Calculated properties

## MgAl<sub>10</sub>O<sub>16</sub> [R3m], uniaxially strained by -1.6% along [1-100]
HSE06 results
lattice constant a: 5.595 angstrom
lattice parameter c: 27.18 angstrom
volumetric mass density: 3.679 g/cm^3
average nearest-neighbor distance: 1.809 angstrom
minimum distance from Al to its nearest neighbors: 1.740 angstrom
longest Al–neighbour distance in the first coordination sphere: 2.018 angstrom

## HfMo<sub>3</sub>N<sub>4</sub> [C2/m], uniaxially strained by -1% along [001]
r2SCAN results
lattice constant a: 12.40 angstrom
lattice parameter b: 2.945 angstrom
lattice parameter c: 4.957 angstrom
volumetric mass density: 10.41 g/cm^3
average nearest-neighbor distance: 2.170 angstrom
minimum distance from Hf to its nearest neighbors: 2.217 angstrom

## Pb<sub>4</sub>Cd<sub>2</sub>O<sub>4</sub>BrCl<sub>3</sub> [P1], +0.75% (010) biaxial strain
r2SCAN+rVV10 results
lattice constant a: 6.491 angstrom
lattice parameter b: 6.980 angstrom
lattice parameter c: 7.703 angstrom
volumetric mass density: 7.043 g/cm^3
average nearest-neighbor distance: 2.372 angstrom
minimum distance from O to its nearest neighbors: 2.156 angstrom

## α-GeTe [R3m]
HSE06 results
lattice constant a: 4.176 angstrom
lattice parameter c: 10.89 angstrom
volumetric mass density: 6.065 g/cm^3
average nearest-neighbor distance: 2.816 angstrom
minimum distance from Ge to its nearest neighbors: 2.816 angstrom
longest Ge–neighbour distance in the first coordination sphere: 3.247 angstrom
measured: a = 4.164, c = 10.69 Å (rhombohedral, 298 K, hexagonal axes), density 6.2 g/cm³ (rhombohedral, low-temperature, experimental density)

## BaPbHgO<sub>2</sub>Cl<sub>2</sub> [Cm]
HSE06 results
lattice constant a: 11.88 angstrom
lattice parameter b: 4.085 angstrom
lattice parameter c: 8.080 angstrom
volumetric mass density: 6.412 g/cm^3
average nearest-neighbor distance: 2.472 angstrom
conventional-cell β: 121.1 deg

## Ti<sub>3</sub>Nb<sub>2</sub>C<sub>4</sub> [C2/m], -3.6% (010) biaxial strain
r2SCAN results
lattice constant a: 9.862 angstrom
lattice parameter b: 3.176 angstrom
lattice parameter c: 7.282 angstrom
volumetric mass density: 6.294 g/cm^3
average nearest-neighbor distance: 2.072 angstrom
minimum distance from Nb to its nearest neighbors: 2.112 angstrom

## CoAgCu<sub>6</sub> [Pmm2]
PBEsol results
lattice constant a: 2.561 angstrom
lattice parameter b: 8.404 angstrom
lattice parameter c: 4.441 angstrom
volumetric mass density: 9.521 g/cm^3
average nearest-neighbor distance: 2.509 angstrom

## Ca<sub>2</sub>CuGe<sub>2</sub> [C2/m]
r2SCAN results
lattice constant a: 10.57 angstrom
lattice parameter b: 4.352 angstrom
lattice parameter c: 10.55 angstrom
volumetric mass density: 4.514 g/cm^3
average nearest-neighbor distance: 2.733 angstrom
conventional-cell β: 118.8 deg

## TiNbCo4Ag2 [P-4m2]
PBEsol results
lattice constant a: 3.641 angstrom
lattice parameter c: 7.787 angstrom
volumetric mass density: 9.529 g/cm^3
average nearest-neighbor distance: 2.575 angstrom

## Mg<sub>2</sub>AgAu<sub>3</sub>Zn<sub>10</sub> [Cm]
r2SCAN results
lattice constant a: 10.40 angstrom
lattice parameter b: 8.599 angstrom
lattice parameter c: 5.952 angstrom
volumetric mass density: 9.105 g/cm^3
average nearest-neighbor distance: 2.639 angstrom
conventional-cell β: 106.2 deg

## La<sub>2</sub>Mo<sub>4</sub>O<sub>15</sub> [P2<sub>1</sub>/c], -0.5% (001) biaxial strain
r2SCAN results
lattice constant a: 9.028 angstrom
lattice parameter b: 12.74 angstrom
lattice parameter c: 13.99 angstrom
volumetric mass density: 4.861 g/cm^3
average nearest-neighbor distance: 1.818 angstrom
minimum distance from Mo to its nearest neighbors: 1.710 angstrom
measured: La2Mo4O15 (P21/c): a = 9.036 Å (X-ray and neutron powder diffraction, on the paper's own axes)

## TaPtS<sub>2</sub>Se<sub>2</sub> [P2/m], at 4 gigapascals
r2SCAN+D3(BJ) results
lattice constant a: 5.482 angstrom
lattice parameter b: 3.534 angstrom
lattice parameter c: 6.007 angstrom
volumetric mass density: 8.533 g/cm^3
average nearest-neighbor distance: 2.455 angstrom
minimum distance from Se to its nearest neighbors: 2.554 angstrom